Simulation summary

crystal & space group & case & method & remark & average volume per atom [Å^3/atom] & lab value \\
\hline
SrPb3S4 & R-3m & - & r²SCAN & - & 27.0 & - \\
GaNiSn & No. 216 & - & PET-OMAD-S (machine-learned potential) & - & 17.0 & - \\
RuSi2Zr2 & No. 71 & -1% uniaxial strain along [001] & r²SCAN & - & 16.6 & - \\
AlMgPt6 & No. 123 & - & MS2 & - & 14.6 & - \\
AlBiSe3 & No. 160 & - & optB86b-vdW & - & 25.0 & - \\
germanium monoxide (GeO) & No. 44 & - & optPBE-vdW & - & 20.8 & - \\
F6FeSr & No. 148 & - & CHGNet 0.3.0 (machine-learned potential) & - & 15.8 & - \\
AlGa3Sb4 & No. 38 & +1.2% uniaxial strain along [001] & r²SCAN & - & 29.1 & - \\
CdMgSe2 & No. 160 & - & SevenNet-0 (machine-learned potential) & - & 28.4 & - \\
Ga2O3 & Pbcn & +2% biaxial strain in the (100) plane & GGA-PBEsol & - & 9.6 & unstrained Ga2O3 (C2/m): volume = 10.44 Å³/atom (273 K, diffraction) \\
NSbTe & No. 14 & +1% biaxial strain in the (001) plane & PET-OMat-S+D3(BJ) (machine-learned potential) & doubtful: it relaxed to a cell whose proportions differ from the given one's by over 8% & 34.0 & - \\
CoAl4As4Se & R3m & - & HSE & - & 22.9 & - \\